formula	space group	case	functional	volume per atom [A^3/atom]	measured
TiTa2NbO8	Immm	-	DFT (PBEsol)	11.4	-
InB5N6	P-62m	-	DFT-LDA	9.8	-
Sn4C9Si3	P3m1	-	DFT (PBEsol)	12.4	-
B1 NaH	-	-1% biaxial strain parallel to (001)	PET-OMat-S (machine-learned potential)	13.9	unstrained NaH (Fm-3m): volume = 14.53 Å³/atom (diffraction)
ZrPtS4	P2/m	[010] axis strained uniaxially by +2%	PET-OMAD-S+D3(BJ) (machine-learned potential)	18.5	-
Mg2Pb	Fm-3m	[110] axis strained uniaxially by +1%	PET-OMat-S (machine-learned potential)	27.7	unstrained Mg2Pb (Fm-3m): volume = 26.38 Å³/atom (293 K, diffraction)
Y3ScIn4Ga4N12	P3m1	-	PET-MAD-S 1.6 (machine-learned potential)	11.9	-
Pb4GeCSn2	Pm	-	DFT (PBEsol)	26.6	-